Simulation summary

r2SCAN+rVV10 predicts that W3Ru5B2 in P4/mbm has a D_calc of 14.07 g/cm3, an energy relative to competing phases of 87 meV per atom, a cohesive energy of 7.23 eV per atom and a Fermi-level density of states of 0.79 per eV per atom.

r²SCAN gives Bi2 S5 Sr2 in P-3m1, No. 164 an E_form of -1.29 eV per atom.

HSE gives chalcopyrite CuBS2 (anion: S) a ΔE_hydrolysis (to H2S) of -1.04 eV per H₂O.

r2SCAN+U ΔSCF, scaled to measurement predicts that Gd2 Hf2 O7 in Fd-3m, No. 227 has an est. first 4f-to-5d transition energy of Ce(III) in absorption of 3.41 eV.

r²SCAN predicts that Ni3 Zn1 in P63/mmc, No. 194 has a D_calc of 9.08 g/cm3, an energy relative to competing phases of 29 meV per atom, a cohesive energy of 3.96 eV per atom and a Fermi-level density of states of 0.79 per eV per atom.

r²SCAN gives Cs1 Gd1 Te3 Zn1 in Cmcm, No. 63 a volume of 37.4 A^3/atom. In the lab, it shows a volume of 35.98 Å³/atom (153 K, diffraction).

r²SCAN gives Ag1 Ca1 Zn1 in C2/m, No. 12 an E_form of -0.30 eV per atom.

RPBE gives the (001) facet of Ni1 Zn4 Zr1 in Pmma, No. 51 (remark: on the Ni side of (001), C next to Ni, O to Zr) a dissociative chemisorption energy of CO2 with fragments on neighbouring sites at the RPBE level of -2.64 eV.

r2SCAN+rVV10 predicts that the (31-1) surface of SnH4 in C2/c has a surface energy of 0.09 J/m².

HSE gives CuAu-type In0.5Ga0.5As a calculated smallest direct gap of 0.71 eV. In experiments on In0.5Ga0.5As (alloy, F-43m), the band gap is 0.81 eV.

the study of adsorption in HSE06 (starting from r2SCAN's structures) predicts that the (01-18) surface of Zr3TiN4 in R-3m has an O adsorption energy (HSE06) of -1.184 eV.

HSE gives Bi3 Sc1 Se6 in P21/m, No. 11 a calculated E_g of 1.17 eV.

r²SCAN predicts that the (110) surface of Nb4Ni4Si7 in I4/mmm (no spin) has a surface energy of 2.01 J/m².

HSEsol predicts that Ag4 In4 Na1 Te16 Zn7 in I-4, No. 82 has an E_form of -0.45 eV per atom.

r²SCAN predicts that La2CuSi3 in Fmmm has a D_calc of 5.49 g/cm3, an energy relative to competing phases of -55 meV per atom, a cohesive energy of 5.10 eV per atom and a Fermi-level density of states of 0.31 per eV per atom.

r²SCAN gives the (21-31) surface of Y3Ni2In3 in P-62m (no spin) a surface energy of 1.22 J/m².

DFT-LDA predicts that Pt9 Sb1 Zn2 in P4/mmm, No. 123 has a volume of 14.8 A^3/atom.

r2SCAN+rVV10 gives gahnite (ZnAl2O4) a bulk modulus K of 216 GPa. Experimentally, it has a bulk modulus of 201.7 GPa (gahnite, powder, isothermal, third-order Birch-Murnaghan, unusually high K' = 7.62).

a fit to the RPA's screening (on r2SCAN's bands) predicts that H4 La2 Se1 in R-3m, No. 166 has a screening wavenumber of 1.29 Å⁻¹.

HSE gives Hf7 Mg16 O32 Tc1 in C2/m, No. 12 a calculated E_g of 3.75 eV.

GGA-PBEsol predicts that the (001) facet of low-temperature LaIr2Si2 has a surface energy of 1.51 J/m².

G0W0 from r2SCAN gives Ba5Ta4O15 in P-3m1 a one-shot GW band gap of 5.07 eV. Experiment gives Ba5Ta4O15 (P-3m1) a band gap of 3.9 eV (layered perovskite type, powder).

r2SCAN+rVV10 gives Ba1 Ca2 I6 in P-31m, No. 162 a D_calc of 4.03 g/cm3, an energy relative to competing phases of 51 meV per atom and a cohesive energy of 3.59 eV per atom.

HSE predicts that Ba1 Cu1 La1 Te3 in Pnma, No. 62 has a calculated E_g of 1.37 eV.

r2SCAN+rVV10 predicts that Hg7Cd4PdTe8S4 in P1 has a volume of 30.6 A^3/atom.

r²SCAN predicts that Be2 Pb1 Zr2 in Cmmm, No. 65 has a D_calc of 7.85 g/cm3, an energy relative to competing phases of 28 meV per atom, a cohesive energy of 4.68 eV per atom and a Fermi-level density of states of 0.39 per eV per atom.

the study of doping limits (r2SCAN+rVV10, against HSE06's band edges) predicts that I1 Sb1 Zn2 in I-42d, No. 122 has an n-type dopability limit below the conduction-band minimum (CBM) of 0.83 eV and a p-type pinning level E_pin − E_VBM of 0.27 eV.

r²SCAN gives Se4 Ta1 Tl3 in I-43m, No. 217 a volume of 31.7 A^3/atom.

G0W0 from r2SCAN, before the exciton gives Li6 O7 Si2 in P-421m, No. 113 a calculated fundamental gap from G0W0 without electron–hole interaction of 8.38 eV.

r²SCAN gives SmHf2Rh3 in P4/mmm a D_calc of 12.16 g/cm3, an energy relative to competing phases of 4 meV per atom and a Fermi-level density of states of 0.80 per eV per atom.

r²SCAN gives Cs12Pb11ZnBr24Cl12 in P1 a Debye sound velocity of 1.36 km/s, a fastest elastic wave speed in any crystal direction of 2.72 km/s, a lowest elastic wave velocity along any direction of 0.88 km/s, an acoustic impedance Z (polycrystal) of 11.0 MRayl and an amorphous limit of the lattice thermal conductivity at 300 K from the Cahill model of 0.24 W/m·K.

r²SCAN predicts that the (11-2) facet of Ba1 O2 Sn1 in C2/c, No. 15 has a surface energy of 0.33 J/m².